First-principles data

MACE-MPA-0 (machine-learned potential) predicts that Ag2AuTlTiO4 [P-42m] has a lowest optical phonon at the zone centre (negative if imaginary) of -112.3 cm⁻¹.
r²SCAN+D3(BJ) gives Cr₂S₃Se [P3m1, #156] (external pressure of 6 GPa) a lattice constant a of 3.033 Å, a lattice constant c of 11.50 Å, a density of 5.059 g/cm³, a mean distance to the nearest neighbour of 2.279 Å, a shortest distance from Cr to its first shell of neighbours of 2.252 Å and a longest distance from Cr to its first shell of neighbours of 2.374 Å.
DFT (PBEsol) predicts that NaSnAs [P3m1, #156] has an elastic Debye temperature of 212.1 K.
HSE06 hybrid DFT predicts that Sr2IrBiO6 [P-1] (on the lattice of Ba2IrBiO6) has a largest spin moment on one atom of 1.058 μB.
HSE06 hybrid DFT gives Sc2TeS2 [Cc] an energy of formation of -1.83 eV/atom.
HSE06 hybrid DFT predicts that LaCuAs [P6₃/mmc, #194] has an energy of formation of -1.10 eV/atom.
HISS+SOC gives AgCuAl₆ [P4/mmm, #123] a theoretical band gap of 0.00 eV.
AM05+U gives CuCrO₂ [Cmcm, #63] (external pressure of 6 GPa) a largest spin moment on one atom of 2.912 μB. When CuCrO2 (R-3m) at ambient pressure is measured, the ordered moment is 2.8 μB (single crystal, for Cr, 5 K, neutron diffraction).
MACE-MPA-0 (machine-learned potential) gives Ti₃ZnAl₂ [P4/mmm, #123] an energy of formation of -0.35 eV/atom.
DFT (PBEsol) predicts that RhCu₃Ag [Cm, #8] has an energy of formation of 0.13 eV/atom.
PET-MAD-S 1.6+D3(BJ) (machine-learned potential) predicts that SbS2 [C2/m] (+1% biaxial strain in the (001) plane) (remark: without LO-TO splitting) has a top optical phonon of 490 cm-1.
HSE06+D3 gives Br [R-3m, #166] a density of 3.302 g/cm³, a mean distance to the nearest neighbour of 2.281 Å, a lattice constant a of 4.337 Å, a lattice constant c of 14.80 Å and a mean distance from the Br site to its first shell of neighbours of 2.281 Å. Experiment gives Br2 (orthorhombic, Cmce) a density of 4.2 g/cm³ (0 K).
DFT (PBEsol) gives LaHgHfP3 [P21/m] (remark: without LO-TO splitting) a top optical phonon of 351 cm-1.
HSEsol gives AlNb₂Mo₃ [P2/m, #10] a theoretical band gap of 0.00 eV.
DFT (PBEsol) predicts that FrCsPb₂F₆ [Fm-3m, #225] has a mean electronic relative permittivity of 3.139, a long-wavelength refractive index (mean over directions) of 1.772 and a birefringence (extraordinary less ordinary index) of 0.000.
r²SCAN+SOC gives Mg₂Sc₂Au₄B [I4/mmm, #139] (keeping the Mg₂Sc₂Ir₄B lattice) a density of states within about 0.2 eV of the Fermi level of 0.498 states/eV per atom.
HSE06 hybrid DFT gives FePdPt2 [P4/mmm] (+1.5% uniaxial strain along [110]) a net moment of 1.28 μB/atom.
SOGGA gives RbTlIn₂Se₂ [P-1, #2] a volume of 29.6 Å³/atom.
DFT (PBEsol) predicts that In5GaAsP3Sb2 [P1] has a volume of 27.7 Å³/atom.
PET-OMat-S (machine-learned potential) gives WNbFe [Imma, #74] a lowest optical phonon at the zone centre (negative if imaginary) of -44.38 cm⁻¹.
rev-vdW-DF2 predicts that PtP₂ [Pa-3, #205] (keeping the PtAs₂ lattice) has a theoretical band gap of 0.38 eV.
HSE06 hybrid DFT gives CaCdCu4O6 [Pmm2] (-3% biaxial strain in the (100) plane) a volume of 11.6 Å³/atom.
HISS gives MnGa₂ [P6/mmm, #191] a density of states within about 0.4 eV of the Fermi level of 0.288 states/eV per atom, a highest zone-centre vibration of the computed cell of 227.1 cm⁻¹ and a largest spin moment on one atom of 4.619 μB.
HSE06 hybrid DFT gives Ti₂VSi₂ [P4/mbm, #127] (under uniaxial strain of -1% in the [110] direction) (remark: without LO-TO splitting) a top optical phonon of 513 cm-1.